As measured, Al2O3 (hR10, R-3c) has a band gap of 8.7 eV (ceramic, >99% purity). We ran HSEsol on Al2O3 (aluminum oxide) (space group R-3) and found that its calculated widest band gap in the vicinity of the Fermi level is 7.751 eV and its calculated E_LUMO − E_HOMO is 7.751 eV. We ran PBE on a Te_Bi (q = 0) center (site 2 of 3) in a sheet of Bi3SbSe2Te4 (20 atoms/cell) (remark: doubtful: the moment doesn't fit the electron count, so bands are partly filled on this k-mesh) and found that its calculated widest band gap in the vicinity of the Fermi level is 0.657 eV and its calculated E_LUMO − E_HOMO is 0.000 eV. When a Bi_Sb center (site 4 of 6) in SSb2Te2 (space group P1) (site fraction 1/12) is calculated with PBE+D3, the calculated widest band gap in the vicinity of the Fermi level is 0.298 eV and the calculated E_LUMO − E_HOMO is 0.298 eV. As measured, Si3N4 (amorphous) has a band gap of 5.0 eV (approximate value). When β-Si3N4 (space group P63/m) is calculated with PBE0, the calculated widest band gap in the vicinity of the Fermi level is 6.622 eV and the calculated E_LUMO − E_HOMO is 6.622 eV. We ran HSE06@PBE on InO8Si2Ta (space group I-4m2) and found that its calculated widest band gap in the vicinity of the Fermi level is 5.548 eV and its calculated E_LUMO − E_HOMO is 5.548 eV. When Cu2GaInO4 (copper gallium indium oxide) (space group P-3m1) is calculated with HSE06, the calculated widest band gap in the vicinity of the Fermi level is 1.951 eV and the calculated E_LUMO − E_HOMO is 1.951 eV. When Ca2In2O5 (calcium indium oxide) (space group Ima2) is calculated with PBEsol+D3, the calculated widest band gap in the vicinity of the Fermi level is 0.975 eV and the calculated E_LUMO − E_HOMO is 0.975 eV. When undoped GeO2 (rutile, P42/mnm) is measured, the band gap is 4.68 eV (10 K, optical absorption). When a N_O center in rutile GeO2 (space group P42/mnm) (site fraction 1/16) is calculated with PBEsol (remark: doubtful), the calculated widest band gap in the vicinity of the Fermi level is 0.706 eV.